First-principles data

[MACE-MPA-0 (machine-learned potential)] rhombohedral indium sesquioxide (In2O3) in No. 148, [0001], [11-20] shear strain component = +3.6%: energy relative to the unstrained cell = 2.550 meV/atom, shear stress = 1.615 GPa
[SevenNet-0 (machine-learned potential)] rhombohedral ordered PbS0.5Se0.5 in No. 166: volume = 28.6 Å³ per atom
[RPBE] CdMnTe2 in I-42d: calculated smallest direct gap = 1.492 eV [measured: CdMnTe2 (alloy, F-43m): band gap 2.2 eV (293 K, optical absorption edge)]
[PBEsol] cubic Cu1 Zr1 in No. 221, biaxial ε∥ = -1.5%, (111) plane: density of states within about 0.2 eV of the Fermi level = 1.298 states/eV per atom, mean Fermi velocity = 3.136 10⁵ m/s, spin polarisation near the Fermi level = -4.60 %, largest spin moment on one atom = 0.115 μB, energy relative to the unstrained cell = 4.129 meV/atom, mean in-plane stress, positive in tension = -2.941 GPa
[PBEsol] NbS2, sheet, -1.5% biaxial strain in its plane: density of states within about 0.2 eV of the Fermi level = 0.583 states/eV per atom, energy relative to the unstrained cell = 6.016 meV/atom, mean in-plane stress, positive in tension = -1.899 N/m
[PBE] orthorhombic Ba2 Mo1 O8 Ru1 Sr2 in No. 38, biaxial ε∥ = -1%, (001) plane: lattice constant a = 5.538 Å, lattice constant b = 5.542 Å, lattice constant c = 13.37 Å, density = 6.270 g/cm³, mean distance to the nearest neighbour = 2.174 Å, shortest distance from Mo to its first shell of neighbours = 1.915 Å
[HSE06] trigonal Br1 N1 Zn2 in No. 156: calculated smallest direct gap = 1.196 eV [measured: Br1 N1 Zn2 (Pna21): band gap 3.28 eV]
[PBE] tetragonal Cl4 Mg1 Sr1 in No. 123: volume = 25.3 Å³ per atom
[PBE] orthorhombic potassium thioantimonate (K3SbS4) in No. 36, biaxial ε∥ = +2%, (001) plane: lattice constant a = 11.12 Å, lattice constant b = 11.78 Å, lattice constant c = 7.761 Å, density = 2.400 g/cm³, mean distance to the nearest neighbour = 2.703 Å, shortest distance from S to its first shell of neighbours = 2.369 Å [measured: K3SbS4 (Cmc21): a = 10.712, b = 11.289, c = 7.705 Å (diffraction, on the paper's own axes)]
[optB86b-vdW] trigonal C4 Mo2 Si1 Ti1 in No. 156, P3m1 ordering, 30% unlike pairs (remark: doubtful: it includes the strain energy of another functional's geometry): energy relative to the P3m1 order with 20% unlike pairs = 21.00 meV/atom
[PBEsol] monoclinic Cd1 Ga3 O12 Sc3 Zn2 in No. 8, [010] axis strained uniaxially by -1%: energy relative to the unstrained cell = 0.651 meV/atom, uniaxial stress, positive in tension = -1.652 GPa
[MACE-MPA-0 (machine-learned potential)] orthorhombic strontium titanium oxide (SrTiO3) in No. 38, biaxial ε∥ = +1%, (010) plane: energy relative to the unstrained cell = 2.351 meV/atom, mean in-plane stress, positive in tension = 2.970 GPa
[PET-OMat-S (machine-learned potential)] rhombohedral silver aluminum oxide (AgAlO2) in No. 160, at p = 1.5 GPa: volume = 11.0 Å³ per atom [measured: AgAlO2 (P63/mmc) at ambient pressure: volume 11.09 Å³/atom (diffraction)]
[MACE-MPA-0+D3(BJ) (machine-learned potential)] orthorhombic O1 Se2 Y2 in No. 62: energy of formation = -2.60 eV per atom
[PBE+U] tetragonal Au1 O4 Y2 in No. 139 (remark: doubtful): density of states within about 0.2 eV of the Fermi level = 0.059 states/eV per atom
[PBE] ordered ZrS0.5Se1.5, 2D sheet: electron affinity = 5.20 eV